Benchmark for Cd2EuSb2 (P-3m1)

Lattice constant c
- calculated, PBE: 7.63 Å
- calculated, PBEsol: 7.446 Å
- expt.: 7.727 Å (trigonal layered, CaAl2Si2 type, single crystal, 300 K, single-crystal X-ray diffraction)
- expt.: 7.707 Å (trigonal, single crystal, single-crystal X-ray diffraction)

Band gap
- calculated, PBEsol: 0.00 eV
- calculated, r2SCAN+rVV10: 0.00 eV
- calculated, MS-B86bl: 0.00 eV
- calculated, PBE: 0.00 eV
- calculated, RPBE: 0.00 eV
- calculated, r2SCAN: 0.00 eV
- calculated, PBEsol+SOC: 0.00 eV
- calculated, HSE06: 0.35 eV
- calculated, rMS-RPBEl: 0.00 eV
- calculated, LDA: 0.00 eV
- expt.: 0.52 eV (4 K, infrared transmission edge)

Net moment
- calculated, r2SCAN+rVV10: 1.396 μB/atom
- calculated, rMS-RPBEl: 1.395 μB/atom
- calculated, PBEsol: 1.393 μB/atom
- calculated, HSE06: 1.4 μB/atom
- calculated, RPBE: 1.398 μB/atom
- calculated, LDA: 1.388 μB/atom
- calculated, MS-B86bl: 1.396 μB/atom
- calculated, PBE: 1.394 μB/atom
- calculated, r2SCAN: 1.395 μB/atom
- calculated, PBEsol+SOC: 1.384 μB/atom
- expt.: 1.39 μB (saturation moment per atom, trigonal layered, CaAl2Si2 type, single crystal, 1.8 K, SQUID magnetization)
- expt.: 1.4 μB (saturation moment per atom, trigonal, single crystal, in a saturating field, 2 K, isothermal magnetisation)

Lattice constant a
- calculated, PBEsol: 4.694 Å
- calculated, PBE: 4.787 Å
- expt.: 4.683 Å (single crystal, single-crystal X-ray diffraction)